Computed values

BaCa(SeO4)2 [R-3]
functional: r2SCAN shifted to the HSE06 gap
refractive index in the long-wavelength limit: 1.72
ε_∞: 2.95
index of refraction n for 589 nm light: 1.74
double refraction at long wavelengths: 0.022
Δn(589 nm): 0.023
Abbe number V_d: 57

La6AsS5 [C2/m]
functional: r2SCAN+rVV10
unscreened free-carrier plasma energy ħω_p: 4.87 eV
minimum Drude plasma frequency over polarization directions: 4.79 eV
lowest plasmon energy: 2.05 eV
transparency window width above the plasmon energy: 0.00 eV
plasmonic quality factor −ε_1/ε_2 at 633 nm: 0.45
absorptance averaged over the solar spectrum in the opaque limit: 44 %

TaW2MnB4 [Pmm2, orthorhombic]
functional: r2SCAN
unscreened free-carrier plasma energy ħω_p: 4.48 eV
minimum Drude plasma frequency over polarization directions: 4.21 eV
absorptance averaged over the solar spectrum in the opaque limit: 42 %
luminous transmittance of a 10 nm thick film: 23 %
width of the hyperbolic region: 0.00 eV
mean imaginary part of the interband dielectric function from 800 to 2500 nm: 37

CuAuGa [I4mm]
functional: r2SCAN
width of the hyperbolic region: 0.00 eV
mean imaginary part of the interband dielectric function from 800 to 2500 nm: 36

Li4AuTl3 [P4/mmm, tetragonal]
functional: r2SCAN
plasma energy: 7.51 eV
v_F,rms: 11.5 ×10⁵ m/s
bulk resistivity × electron mean free path: 10.6 ×10⁻¹⁶ Ω m²
ω_p,min: 7.10 eV
largest principal plasma frequency: 7.71 eV
product of resistivity and electron mean free path along the most favourable axis: 9.97 ×10⁻¹⁶ Ω m²

Sr3Te2S [P-3m1, trigonal]
functional: r2SCAN+rVV10
shortest Sr–S bond length: 3.10 Å
shortest Sr–Te bond length: 3.29 Å

Gd2Mo2O7 [I4_1/a, tetragonal]
functional: r2SCAN+U
magnetization: 1.50 T
observed: Gd2Mo2O7 (cubic pyrochlore, Fd-3m): saturation moment per atom = 1.436 μB (powder, 2.5 K, magnetisation)

BaPt(PO4)2 [C2/m, monoclinic]
functional: r2SCAN
electron effective mass for density of states calculations: 4.9 m_0
conduction-band effective DOS at 300 K: 2.7e+20 cm^-3
ΔE to next CB: 0.53 eV
valence-band hole effective mass: 3.4 m_0
DOS effective mass m*_DOS (holes): 5.5 m_0
effective density of states at the valence band edge at 300 K: 3.3e+20 cm^-3